First-principles data

Task: estimate the PET-MAD-S 1.6 (machine-learned potential) result for rhombohedral Al₅P₃Sb₂ in R3m.
Answer: elastic constant C44 32.59 GPa

Task: estimate the rigid-ion Morse (force field) result for ilmenite-type MgTiO₃.
Answer: elastic constant C44 56.58 GPa

Q: What does MACE-MPA-0 (machine-learned potential) give for rhombohedral Ga₃Al₂N₂As₃ in R3m?
A: The elastic constant C44 is 32.89 GPa, the Poisson's ratio (Hill average) is 0.335, the Vickers hardness (empirical estimate) is 4.709 GPa, the longitudinal speed of sound in a polycrystal is 5.112 km/s, the transverse speed of sound in a polycrystal is 2.546 km/s and the elastic Debye temperature is 325.7 K.

Q: What does PET-OMat-S (machine-learned potential) give for hexagonal TaTiN₂ in P-6?
A: The elastic constant C44 is 149.9 GPa.

Q: What does DFT-r2SCAN give for hexagonal InGaTe₃ in P6₃/mmc (remark: doubtful)?
A: The elastic constant C44 is 17.54 GPa and the Poisson's ratio (Hill average) is 0.389.

Q: What does SevenNet-l3i5 (machine-learned potential) give for trigonal Cu₂InAlS₄ in P-3m1?
A: The elastic constant C44 is 4.26 GPa and the Poisson's ratio (Hill average) is 0.388.

Task: estimate the PET-MAD-S 1.6 (machine-learned potential) result for Ca3Hf3Ge2C2 in P-4m2.
Answer: elastic constant C44 50.76 GPa, Poisson's ratio (Hill average) 0.231, longitudinal speed of sound in a polycrystal 4.999 km/s, transverse speed of sound in a polycrystal 2.958 km/s and elastic Debye temperature 362.5 K

Q: What does GFN1-xTB (tight binding) give for trigonal Ga₂PAs in P3m1?
A: The elastic constant C44 is 27.88 GPa, the Poisson's ratio (Hill average) is 0.271, the Vickers hardness (empirical estimate) is 5.155 GPa, the longitudinal speed of sound in a polycrystal is 4.974 km/s, the transverse speed of sound in a polycrystal is 2.787 km/s and the elastic Debye temperature is 323.9 K.

Q: What does SevenNet-l3i5 (machine-learned potential) give for NaLaTa2O6 in P4/mmm?
A: The elastic constant C44 is 31.08 GPa.

Q: What does PET-OMat-S (machine-learned potential) give for rhombohedral LaCo₂Si in R-3m?
A: The elastic constant C44 is 16.68 GPa, the Poisson's ratio (Hill average) is 0.323, the longitudinal speed of sound in a polycrystal is 4.253 km/s, the transverse speed of sound in a polycrystal is 2.174 km/s and the elastic Debye temperature is 279.7 K.

Task: estimate the SevenNet-l3i5+D3(BJ) (machine-learned potential) result for Hf2SnSiO8 in I-4m2.
Answer: elastic constant C44 47.26 GPa, Poisson's ratio (Hill average) 0.347, longitudinal speed of sound in a polycrystal 6.357 km/s, transverse speed of sound in a polycrystal 3.076 km/s and elastic Debye temperature 449.2 K

Q: What does MACE-MPA-0 (machine-learned potential) give for hexagonal AuNi₃In₂ in P-6m2?
A: The elastic constant C44 is 31.11 GPa.

Q: What does DFT (LDA) give for δ-HfN?
A: The elastic constant C44 is 127.0 GPa, the Poisson's ratio (Hill average) is 0.258, the longitudinal speed of sound in a polycrystal is 6.134 km/s, the transverse speed of sound in a polycrystal is 3.505 km/s and the elastic Debye temperature is 519.7 K.
Experimentally, HfN (Fm-3m) has a C44 of 150 GPa (295 K, neutron scattering), a Poisson's ratio of 0.25 (cubic) and a Debye temperature of 291 K (NaCl type, 298 K, diffraction, X-ray Debye-Waller factors).

Q: What does PET-OMat-S (machine-learned potential) give for MgZrHg6 in P-6m2?
A: The elastic constant C44 is 14.93 GPa and the Poisson's ratio (Hill average) is 0.431.

Task: estimate the DFT-r2SCAN result for trigonal Al₃NPAs in P3m1.
Answer: elastic constant C44 45.12 GPa, Poisson's ratio (Hill average) 0.302, Vickers hardness (empirical estimate) 6.841 GPa, longitudinal speed of sound in a polycrystal 7.113 km/s, transverse speed of sound in a polycrystal 3.788 km/s and elastic Debye temperature 484.4 K

Task: estimate the MACE-MPA-0 (machine-learned potential) result for trigonal CuGaO₂ in P3m1.
Answer: elastic constant C44 8.70 GPa

Task: estimate the DFT-PBEsol result for NbAs in I41md (on the lattice of NbP).
Answer: elastic constant C44 83.53 GPa, Poisson's ratio (Hill average) 0.324, longitudinal speed of sound in a polycrystal 6.792 km/s, transverse speed of sound in a polycrystal 3.467 km/s and elastic Debye temperature 462.0 K
In the lab, unstrained NbAs (Weyl semimetal phase, I41md) shows a Debye temperature of 450 K (single crystal, calorimetric, thermal relaxation calorimetry).

Q: What does DFT-PBEsol give for cubic Pd in Fm-3m?
A: The elastic constant C44 is 78.87 GPa.
Experiment gives Pd (Fm-3m) a C44 of 71.73 GPa (fcc, single crystal, 300 K, adiabatic).

Q: What does PET-OMat-S+D3(BJ) (machine-learned potential) give for Mg3SeTe2 in P3m1?
A: The elastic constant C44 is 9.60 GPa, the Poisson's ratio (Hill average) is 0.368, the longitudinal speed of sound in a polycrystal is 3.886 km/s, the transverse speed of sound in a polycrystal is 1.776 km/s and the elastic Debye temperature is 190.7 K.

Task: estimate the PET-OMat-S (machine-learned potential) result for tetragonal CuO in P4₂/mnm (remark: doubtful: the cell is unstable against strain in DFT).
Answer: elastic constant C44 0.71 GPa and Poisson's ratio (Hill average) 0.464
In experiments on CuO (C2/c), the Poisson's ratio is 0.31 (polycrystal, measured elastic data extrapolated to full density).

Q: What does PET-OMAD-S (machine-learned potential) give for PbSiGeC in R3m?
A: The elastic constant C44 is 28.55 GPa, the Poisson's ratio (Hill average) is 0.284, the longitudinal speed of sound in a polycrystal is 4.410 km/s, the transverse speed of sound in a polycrystal is 2.424 km/s and the elastic Debye temperature is 297.9 K.

Q: What does PET-OMAD-S (machine-learned potential) give for rhombohedral GaBAsSb in R3m?
A: The elastic constant C44 is 41.89 GPa, the Poisson's ratio (Hill average) is 0.245, the Vickers hardness (empirical estimate) is 7.338 GPa, the longitudinal speed of sound in a polycrystal is 5.024 km/s, the transverse speed of sound in a polycrystal is 2.920 km/s and the elastic Debye temperature is 354.2 K.

Q: What does DFT-PBEsol give for cubic LiCuS in F-43m?
A: The elastic constant C44 is 51.50 GPa.

Task: estimate the GFN1-xTB (tight binding) result for wurtzite InP in P63mc.
Answer: elastic constant C44 20.28 GPa, Poisson's ratio (Hill average) 0.333, Vickers hardness (empirical estimate) 3.854 GPa, longitudinal speed of sound in a polycrystal 4.739 km/s, transverse speed of sound in a polycrystal 2.373 km/s and elastic Debye temperature 265.1 K
Experiment gives InP (F-43m) a microindentation hardness of 4.1 GPa, a longitudinal speed of sound of 5.13 km/s and a Debye temperature of 425 K. Experiment gives InP (zincblende, F-43m) a Poisson's ratio of 0.37 (single crystal, 300 K, stress and strain within (111) plane, derived from measured elastic constants, ultrasound velocity) and a transverse speed of sound of 3.103 km/s (300 K, one of two shear modes).